First-principles data

With our DFT code (r²SCAN), we obtain for ZnSe doped to 10^19.5 cm⁻³ with lithium and grown at 1000 °C with the anion chemical potential a fraction 0.8 of the way from the anion-poor to the anion-rich limit a log10 of the holes per cm³ of 19.40, an acceptor level of 0.0820 eV and a supersaturation of -0.252 eV.
With band alignment (HSE06, as a correction to r²SCAN+rVV10), we obtain for the (001) surface of Tl2Zn3S4 (P-4m2) (against: water) a margin for making hydrogen at pH 7 by HSE06 of 1.32 eV, a margin for making oxygen at pH 7 by HSE06 of -1.01 eV and a limiting margin for splitting neutral water by HSE06 of -1.01 eV.
With our DFT code (PBEsol), we obtain for HfO2: monoclinic HfO2 with 1 O and 4 H added, in charge state +2, structure 77d4e1 an energy from the start of 0.10 eV.
Calculations on Ba2Rh (No. 225) with DFT (PBE) yield a formation energy of -0.14 eV/atom.
Calculations on DyRu2CP (No. 63) with r2SCAN meta-GGA yield a density of 9.34 g/cm³, an energy above competing phases of -48 meV/atom and a states at Fermi level of 0.30 per eV per atom.
With r²SCAN+rVV10, we obtain for LiMgI3 (No. 12) a volume of 31.6 Å³/atom.
With r2SCAN meta-GGA, we obtain for ThURhPt3 (P-4m2) a net magnetic moment of 0.00 μB/atom.
With HSE06 hybrid DFT, we obtain for chalcopyrite copper gallium telluride (No. 122) a calculated least direct gap of 1.33 eV, a density of 5.83 g/cm³ and an energy above competing phases of -74 meV/atom. Experimentally, CuGaTe2 (I-42d) has a band gap of 1.24 eV (chalcopyrite) and a density of 5.99 g/cm³ (chalcopyrite).
With PET-MAD, on a structure that it relaxed and DFT didn't, we obtain for MoRhP(210) surface (No. 62) an adsorption energy of H by a learned potential, which relaxed the structure of -0.65 eV, an adsorption energy of S by a learned potential, which relaxed the structure of -2.10 eV and an adsorption energy of H less that of S by a learned potential, which relaxed the structure of 1.45 eV.
Calculations on lithium-doped ZnSe containing 11 mol% ZnTe, with a dopant concentration of 10^17.3 cm⁻³, grown at 1000 °C and anion share 0.8 with VASP (PBEsol with hybrid band edges) yield a log10 of the holes per cm³ of 16.88, an acceptor level of 0.0779 eV, a log10 of the solubility per cm³ of 20.85 and a supersaturation of -0.812 eV.
Calculations on LaIr2(111) surface (No. 227) (alternate slab termination) with DFT (PBE) yield a surface energy of 1.64 J/m2.
With r²SCAN+rVV10, we obtain for Li2TiMoO6 (No. 34) a formation energy of -2.58 eV/atom.
With VASP (PBEsol with hybrid band edges), we obtain for GaSb, doped with 10^20.25 cm⁻³ Zn, grown at 700 °C with anion share 0.8 (remark: in holes, at the solubility limit) a log10 of the doping limit per cm³ of 20.43.
Calculations on the SiH3(NH2) molecule at 100 °C with B3LYP-D3(BJ) yield a saddle energy on oxide of 0.55 eV and a reaction energy on oxide of -0.70 eV.
Calculations on Si: silicon with 1 In and 2 Si added, in charge state +2, structure 366eca with r2SCAN meta-GGA yield an energy from the start of -1.40 eV.
Calculations on FeOCl-type titanium nitride iodide with vdW-DF3-opt2 yield a volume of 20.6 Å³/atom. Measurements on it find a volume of 20.68 Å³/atom (diffraction).